Calculated properties

rVV10 run on ZrMoSe4 [Cm] finished: mean atomic volume = 23.2 Å^3/atom
r²SCAN run on palladium nickel platinum silicide Pd₂NiPtSi₂ [P2₁/m, no. 11], 4 + 4 superlattice finished: mean atomic volume = 13.8 Å^3/atom
vdW-DF-cx run on Pt-Ag-Au compound Pt₆AgAu [P4/mmm, no. 123], 1 + 1 superlattice finished: mean atomic volume = 15.6 Å^3/atom
PBEsol run on FeCo2Zn [Fm-3m] finished: mean atomic volume = 11.0 Å^3/atom
PET-MAD-S 1.6 (machine-learned potential) run on Sr-Ca-Ag-Mg compound SrCaAgMg [Pm, no. 6], 1 + 1 superlattice finished: mean atomic volume = 32.6 Å^3/atom
SevenNet-0 (machine-learned potential) run on lithium cobalt iridium silicide LiCoIrSi [R-3m, no. 166], 2 + 2 superlattice finished: mean atomic volume = 11.6 Å^3/atom
r²SCAN run on InSeS [C2/m, no. 12] finished: mean atomic volume = 23.7 Å^3/atom
SevenNet-0 (machine-learned potential) run on Sc-Ni-Au compound ScNi₄Au [F-43m, no. 216] finished: mean atomic volume = 13.2 Å^3/atom
r²SCAN run on Ti-Nb-Bi compound TiNbBi [P4/nmm, no. 129] finished: mean atomic volume = 19.7 Å^3/atom
PBEsol run on Hf3Zr3MnInBi [P3], 2 + 2 superlattice finished: mean atomic volume = 20.9 Å^3/atom
PBEsol run on In-Sn-Bi compound InSnBi [P3m1, no. 156] finished: mean atomic volume = 27.8 Å^3/atom
PET-OMat-S (machine-learned potential) run on Cu-Ni-Sn compound Cu₃Ni₃Sn₂ [P-3m1, no. 164], 2 + 2 superlattice finished: mean atomic volume = 13.6 Å^3/atom
PBEsol run on zirconium scandium copper silicide ZrScCu₂Si₂ [Pmn2₁, no. 31], 2 + 2 superlattice finished: mean atomic volume = 15.2 Å^3/atom
r²SCAN run on Cd₃S₂Se [Cc, no. 9] (remark: doubtful: two programs disagree under PBEsol) finished: mean atomic volume = 26.6 Å^3/atom
LDA run on hexagonal WN [P-6m2, no. 187] finished: mean atomic volume = 9.8 Å^3/atom; vs observed: volume = 10.23 Å³/atom (diffraction)
LAK run on Mn2NiPdAl4 [Pmmm], 1 + 1 superlattice (remark: doubtful) finished: mean atomic volume = 14.1 Å^3/atom
PBEsol run on RbCsKCu3P2 [R-3m], 2 + 2 superlattice finished: mean atomic volume = 25.0 Å^3/atom
PBEsol run on ordered Fe₃Al₀.₅Ga₀.₅ [P4/mmm, no. 123], 1 + 1 superlattice finished: mean atomic volume = 11.4 Å^3/atom
HSE06 run on CsRbMgCdSb₂ [Pmm2, no. 25], 1 + 1 superlattice finished: mean atomic volume = 35.9 Å^3/atom
PET-OMat-S (machine-learned potential) run on FeCoRuGe [F-43m], 1 + 1 superlattice finished: mean atomic volume = 12.8 Å^3/atom
r²SCAN run on CeCoGeH [P4/nmm, no. 129] finished: mean atomic volume = 14.6 Å^3/atom; vs observed: volume = 15.78 Å³/atom (diffraction)
r²SCAN run on Ir₂Sn₂SeS [P-1, no. 2], 4 + 4 superlattice finished: mean atomic volume = 19.6 Å^3/atom
r²SCAN run on TiNbCo4 [F-43m], 1 + 1 superlattice finished: mean atomic volume = 12.6 Å^3/atom
r²SCAN run on Hf₃GeN [Cmcm, no. 63] finished: mean atomic volume = 16.0 Å^3/atom